formula, symmetry, system, theory, remark, result, expt.
SrMg2V2O8, R3m, -, HSE06, -, computed bandgap 4.47 eV, -
ZnRhF6, P-3, -, PBEsol, -, cell volume per atom 12.2 Å³/atom, -
TiCo5Al4, P4/mmm, +1% uniaxial strain along [110], PBEsol, -, net magnetization 0.04 Bohr magnetons per atom, -
C4H3Cl2NS, P21/c, at 6 GPa, rVV10, -, computed bandgap 2.49 eV, -
Sc6S2OSe6, Imm2, -2.4% biaxial strain in the (001) plane, HSE06, -, cell volume per atom 31.5 Å³/atom, -
Sn3Ge2Si7, P3m1, +2% biaxial strain in the (11-20) plane, MACE-MPA-0 (machine-learned potential), -, cell volume per atom 25.0 Å³/atom, -
SrAg2Si2, I4/mmm, -1% biaxial strain in the (001) plane, r²SCAN, -, cell volume per atom 20.0 Å³/atom, unstrained SrAg2Si2 (I4/mmm): volume 20.11 Å³/atom (diffraction)
MgZnGaAl2, I4mm, -, PET-OMAD-S (machine-learned potential), -, incompressibility 63 GPa, -
La2TaNbN4O2, Pm, on the lattice of Y2TaNbN4O2, HSE06, -, mean distance to the closest neighbouring atom 2.028 Å; mean La-site bond distance (CN = 8) 2.541 Å, -
Zr5NiZn4, P4/mmm, -0.8% biaxial strain in the (001) plane, MACE-MPA-0 (machine-learned potential), -, total energy per atom referenced to zero strain 0.708 meV per atom; average of the two in-plane principal stresses (tension taken as positive) -0.777 GPa, -
ScPt2Ga, Cmcm, -, HSE06, -, "near-Fermi-level density of states (DOS, window half-width ≈ 0.2 eV) 0.326 states/eV per atom", -
C18H14O2S2, P-1, -, sX-LDA, -, computed bandgap 1.03 eV, -
Lu6As2Sb3Bi, C2/m, -, PBEsol, -, cell volume per atom 25.6 Å³/atom, -
Zr2SnS3Se3, P3m1, -, rev-vdW-DF2, -, enthalpy of formation -1.14 eV per atom, -
scrutinyite (plumbic oxide), -, -2.4% uniaxial strain along [100], BEEF-vdW, -, total energy per atom referenced to zero strain 1.916 meV per atom; applied uniaxial stress (σ > 0 for tension) -1.667 GPa, -
FeCo2PtN, P4/mmm, -, r2SCAN-L, -, net magnetization 1.24 Bohr magnetons per atom, -
Na4GaBr5, C2/m, -, HSE06, -, ρ 3.329 g/cm^3; mean distance to the closest neighbouring atom 3.003 Å; lattice parameter a 14.27 Å; unit cell dimension b 4.279 Å; cell parameter along the c axis 10.55 Å; angle between the a and c axes of the conventional cell 119.6 degrees, -
CrB-type scandium monosilicide, -, at 2 GPa, r²SCAN, -, maximum first-shell Sc–neighbour separation r_max 2.939 Å; volumetric strain -1.783 %, -
HfSn2SSe5, P3m1, -, PET-OMat-S (machine-learned potential), doubtful: it includes the strain energy of another functional's geometry, enthalpy of formation -0.70 eV per atom, -
ScPd2Pb, Fm-3m, -, MS1, -, cell volume per atom 18.2 Å³/atom, -
TlPbBr3, Pm-3m, -, HSE06, -, computed bandgap 2.25 eV, -
erbium dialuminide, Fd-3m, +2.4% biaxial strain in the (001) plane, PBEsol, -, computed bandgap 0.00 eV, -
Zr3Ni2Cu, Cmmm, -, optB88-vdW, -, "near-Fermi-level density of states (DOS, window half-width ≈ 0.2 eV) 1.065 states/eV per atom", -
Au7Cu, Fmmm, -, HSE12, -, computed bandgap 0.00 eV, -